Computed values

compound, space group, system, functional, remark, volume per atom [Å³ per atom], observed
HGaO2, Pnnm, -, DFT (PBE), -, 8, HGaO2 (Pnma): volume = 8.19 Å³/atom (diffraction)
monoclinic Co₄Sr₃BaF₁₆, "Cm, No. 8", -, PBE+U, -, 15, -
cubic Ti₂SrBaO₆, "Fm-3m, No. 225", (001) in-plane biaxial strain of -0.75%, rigid-ion Morse (force field), -, 12, -
tetragonal Zn₂FeLa, "P4/mmm, No. 123", -, DFT (PBEsol), not the ground state, 18, -
orthorhombic ZnCdGe₄O₁₀, "Amm2, No. 38", (001) in-plane biaxial strain of -0.8%, DFT (PBEsol), -, 11, -
orthorhombic Zn₂MgO₃, "F222, No. 22", -, DFT (PBE), -, 12, -
orthorhombic Al₂TaTi, "Amm2, No. 38", -, DFT (PBEsol), -, 16, -
LaYCo4P4, C2/m, +2% biaxial strain in the (001) plane, DFT (PBE), -, 15, -
tetragonal Ti₂SrSnO₆, "P4mm, No. 99", -, DFT (PBEsol), -, 12, -
trigonal Al₂GaInN₄, "P3m1, No. 156", "ε_[0001] = +3%, uniaxial", PET-MAD-S 1.6 (machine-learned potential), -, 12, -
monoclinic Mo₃Nb₂Hf₃N₈, "Pm, No. 6", "ε_[100] = +3%, uniaxial", DFT (PBEsol), -, 11, -
tetragonal Mg₄STe₃, "P-4m2, No. 115", (001) in-plane biaxial strain of -0.75%, optB88-vdW, -, 31, -
rhombohedral FeBiO₃, "R3c, No. 161", external pressure of 15 GPa, PET-OMat-S (machine-learned potential), -, 11, "FeBiO3 (R3c) at ambient pressure: volume = 12.40 Å³/atom (10 K, diffraction)"
cubic Cs₂FBr, "Fm-3m, No. 225", -, r2SCAN meta-GGA, -, 34, -
trigonal AgSbSeTe, "P3m1, No. 156", (0001) in-plane biaxial strain of +2%, MACE-MPA-0 (machine-learned potential), -, 28, -
monoclinic WP₂, -, "ε_[001] = -1.2%, uniaxial", DFT (PBE), -, 15, unstrained WP2 (C2/m): volume = 14.60 Å³/atom (diffraction)
cubic BP, -, (001) in-plane biaxial strain of +1.5%, DFT (PBEsol), -, 12, unstrained BP (F-43m): volume = 11.77 Å³/atom (diffraction)
monoclinic Ni₂CoMg₆, "P2, No. 3", -, EAM (force field), doubtful: it relaxed to a cell whose proportions differ from the given one's by over 8%, 19, -
L12 Rh₃Hf, -, external pressure of 8 GPa, SCAN, -, 14, Rh3Hf (Pm-3m) at ambient pressure: volume = 14.96 Å³/atom (diffraction)
t-Se, -, (0001) in-plane biaxial strain of +1%, r2SCAN+D3(BJ), -, 28, unstrained Se (P3121): volume = 27.26 Å³/atom (diffraction)
trigonal LuLaO₂S, "P3m1, No. 156", (0001) in-plane biaxial strain of -0.75%, DFT (PBE), -, 22, -
tetragonal IrLaGe₃, "I4mm, No. 107", (001) in-plane biaxial strain of -1%, DFT (PBEsol), -, 19, -
tetragonal BAlN₂, "P-4m2, No. 115", -, DFT (PBE), -, 8, -
monoclinic Cd₃Ni₄Ge₃, "P2/m, No. 10", -, PET-OMat-S (machine-learned potential), -, 16, -